{"compound": "TiRu2Al", "space_group": "P4/mmm", "system": "+3% strain applied along the [001] axis", "method": "DFT-LDA", "calculated energy band gap [eV]": 0.0}
{"compound": "Mn3Ni2Si", "space_group": "Fd-3m", "system": "+0.5% biaxial strain in the (001) plane", "method": "r²SCAN+rVV10", "calculated energy band gap [eV]": 0.0}
{"compound": "CaF2", "space_group": "Fm-3m", "system": "+1% uniaxial strain along [001]", "lab value": "unstrained CaF2 (Fm-3m): band gap = 12.5 eV", "method": "PBE0@PBE", "calculated energy band gap [eV]": 9.9}
{"compound": "B4 ZnO", "lab value": "band gap = 3.37 eV (wurtzite)", "method": "HSE06@PBE", "calculated energy band gap [eV]": 2.6}
{"compound": "ordered ZnS0.375Se0.375Te0.25", "space_group": "P3m1", "method": "HSE06@PBE", "calculated energy band gap [eV]": 1.3}
{"compound": "Hg6S5Se", "space_group": "C2/m", "method": "r2SCAN meta-GGA", "calculated energy band gap [eV]": 0.0}
{"compound": "Tl2PbO3", "space_group": "Cmcm", "system": "constrained to the Cs2PbO3 lattice", "method": "DFT (PBEsol)", "calculated energy band gap [eV]": 0.4}
{"compound": "ordered Cd0.25Zn0.75S0.5Se0.5", "space_group": "P3m1", "method": "HSE06@PBE", "calculated energy band gap [eV]": 1.7}
{"compound": "Ga2Al2SnO8", "space_group": "C2/m", "system": "under biaxial strain of +2% in the (100) plane", "method": "HSE06 hybrid DFT", "calculated energy band gap [eV]": 4.5}
{"compound": "YAlO3", "space_group": "R-3c", "system": "-2.4% strain applied along the [0001] axis", "method": "DFT-LDA", "calculated energy band gap [eV]": 4.9}
{"compound": "ordered W0.5Mo0.5S2", "space_group": "P-6m2", "system": "under biaxial strain of +1.5% in the (0001) plane", "lab value": "unstrained W0.5Mo0.5S2 (alloy, P63/mmc): band gap = 1.4 eV (photoluminescence at ambient conditions)", "method": "PBE0@PBE", "calculated energy band gap [eV]": 1.8}
{"compound": "HfSnO4", "space_group": "P-421m", "method": "r²SCANh", "calculated energy band gap [eV]": 4.2}
{"compound": "SrCaTiMnO6", "space_group": "Pmmm", "system": "(001) plane strained biaxially by +1.5%, remaining dimensions unchanged", "method": "DFT (PBEsol)", "calculated energy band gap [eV]": 0.0}
{"compound": "Ir2PtNiGe4", "space_group": "Pm", "method": "WC", "calculated energy band gap [eV]": 0.0}
{"compound": "ordered Ge2.5Si0.5N4", "space_group": "Pm", "system": "+1.2% [010]/[001] shear strain", "method": "HSE06@PBE", "calculated energy band gap [eV]": 3.7}
{"compound": "W3ReO12", "space_group": "Im-3m", "method": "DFT (PBEsol)", "calculated energy band gap [eV]": 0.0}
{"compound": "CrFeBAs", "space_group": "Pmn21", "method": "r2SCAN meta-GGA", "calculated energy band gap [eV]": 0.0}
{"compound": "Co2PCl", "space_group": "R3m", "system": "under 4 GPa", "method": "DFT-LDA", "calculated energy band gap [eV]": 0.0}
{"compound": "CdMn2SnO6", "space_group": "P-3m1", "method": "DFT-LDA", "calculated energy band gap [eV]": 0.0}
{"compound": "ordered AgCl0.5Br0.5", "space_group": "Fd-3m", "method": "B3LYP", "calculated energy band gap [eV]": 2.5}
{"compound": "cubic SrZrO3", "space_group": "Pm-3m", "method": "GW (G0W0 from PBE)", "calculated energy band gap [eV]": 4.9}
{"compound": "ordered W0.5Mo0.5O3", "space_group": "Amm2", "method": "HSE06 hybrid DFT", "calculated energy band gap [eV]": 1.2}
{"compound": "Si7Ge", "space_group": "P-43m", "system": "+2.4% biaxial strain in the (001) plane, other dimensions held", "method": "GLLB-SC", "calculated energy band gap [eV]": 0.7}
{"compound": "21R-SiC", "space_group": "R3m", "system": "+4.5% uniaxial strain along [1-100]", "lab value": "unstrained SiC (21R, R3m): band gap = 2.86 eV (4.2 K, indirect, exciton gap (exciton binding energy not added))", "method": "DFT (PBEsol)", "calculated energy band gap [eV]": 1.4}